DFT-r2SCAN run on MgCdO2 in I41/amd, (001) surface finished: surface energy per unit area = 0.91 J/m^2
DFT-HSE06 run on RaBiO3 in No. 87 finished: calculated VBM–CBM gap = 0.47 eV
DFT-r2SCAN run on YScF6 in No. 31 finished: volume = 11.5 Å³ per atom
DFT-r2SCAN run on Mg3MnScN4 in No. 13 finished: ΔE_f = -1.08 eV per atom
DFT-r2SCAN run on BaHf5Sn3 in No. 59 finished: volume = 24.5 Å³ per atom
r²SCAN+U run on BeMn8SiB10O24Te2 in No. 81 finished: highest magnetic moment on any atom = 4.09 μB, magnetization = 0.00 T, energy of the lowest non-ferromagnetic order relative to the ferromagnetic state = -20 meV per magnetic atom
r²SCAN+U run on NiAlTaO4(O2) in No. 4 finished: calculated VBM–CBM gap = 2.35 eV
DFT-r2SCAN run on Sr6Nb4O15 in No. 2 finished: calculated density = 5.47 g/cc, atomisation energy per atom = 6.28 eV per atom, DOS(E_F) = 0.177 per eV per atom
DFT-r2SCAN run on Ni3Pd11Sb2 in Pmmn, (001) surface finished: surface energy per unit area = 1.31 J/m^2
DFT-HSE06 run on Cs12TiPb5Sn3S4 in No. 1 finished: calculated direct band gap = 1.29 eV
DFT-r2SCAN run on (130) Cs2SiP2 surface in No. 72 finished: surface energy per unit area = 0.16 J/m^2
DFT-r2SCAN run on (312) WTc4 surface in No. 87 finished: surface energy per unit area = 2.84 J/m^2
DFT-r2SCAN run on KW4O12 in No. 229 finished: volume = 13.2 Å³ per atom
DFT-r2SCAN run on Co2Be2H in P4/mmm finished: bulk modulus B_0 = 201 GPa
r²SCAN+rVV10 run on GeTeS in No. 14 finished: volume = 29.5 Å³ per atom
r²SCANh run on Ti2TaO2N3 in No. 63 finished: calculated direct band gap = 2.16 eV, calculated E_gap with SO coupling = 2.09 eV, calculated density = 6.20 g/cc, energy relative to competing phases = -7 meV per atom
r²SCAN+rVV10 run on Pt3P4 in P21/c finished: calculated density = 10.04 g/cc, energy relative to competing phases = 322 meV per atom, atomisation energy per atom = 5.03 eV per atom, DOS(E_F) = 0.31 per eV per atom
DFT-r2SCAN run on SrCoMnN2 in No. 2 finished: ΔE_f = -0.54 eV per atom
DFT-r2SCAN run on Cs10MoAs14O2S2I2 in No. 1 finished: calculated density = 3.66 g/cc, energy relative to competing phases = 33 meV per atom, atomisation energy per atom = 3.07 eV per atom
DFT-r2SCAN run on CuV12O30 in No. 12 finished: bulk modulus B_0 = 72 GPa
r²SCAN+rVV10 run on AgZn3ScSe5 in No. 6 (remark: the magnetic order is undecided) finished: total magnetic moment per atom = 0.01 μ_B/atom
r²SCAN+rVV10 run on Hg4PoTe3 in No. 8 finished: total magnetic moment per atom = 0.00 μ_B/atom
DFT-r2SCAN run on NbV2O7 in No. 205 finished: ΔE_f = -2.66 eV per atom
PBEsol+DMFT at 600 K with a fixed double counting, paramagnetic run on YScVFe3 in No. 186, double counting: fixed, bands: pbesol, kelvin: 600 finished: charge gap of the paramagnetic DMFT solution = 0.0 eV, m*/m_DFT from DMFT = 2.13, Sommerfeld coefficient γ per formula unit from DMFT = 69.5 mJ/(mol K²), largest long-lived local moment along one axis in paramagnetic DMFT = 0.96 μB, max. local √⟨m_z²⟩ (DMFT) = 2.07 μB
DFT-r2SCAN run on Li2Fe2Os2O9 in P-3c1 finished: calculated density = 7.16 g/cc, atomisation energy per atom = 5.17 eV per atom
DFT-r2SCAN run on MoMn4Ru3 in No. 187 finished: calculated density = 9.22 g/cc, energy relative to competing phases = 123 meV per atom, atomisation energy per atom = 4.67 eV per atom, DOS(E_F) = 0.88 per eV per atom
DFT-HSE06 run on CeVO4 in No. 12 finished: calculated VBM–CBM gap = 0.96 eV [measured: CeVO4 (I41/amd): band gap 1.8 eV (powder, diffuse reflectance)]
DFT-r2SCAN run on MnPdZn in P4/mmm finished: volume = 14.3 Å³ per atom
r²SCAN+rVV10 run on PNO4 in No. 4 finished: calculated density = 2.30 g/cc, atomisation energy per atom = 4.55 eV per atom
DFT-r2SCAN run on MgTaN2 in No. 194 finished: volume = 10.4 Å³ per atom
a photovoltaic cell's simulation (drift-diffusion, with HSE06's gap and AMSET on r²SCAN's bands) run on ordered Cd0.4Zn0.6Se in No. 119, light: lamp, lifetime: 1, gap: HSE06, bands: semilocal finished: PCE under the lamp = 30.7 %, V_oc under lamp light = 0.88 V, I_sc per watt of incident lamp light = 442 mA/W, J–V curve fill factor under lamp irradiation = 78 %
HSE06+D3 run on Tl8In6Se11 in Cm finished: total magnetic moment per atom = 0.00 μ_B/atom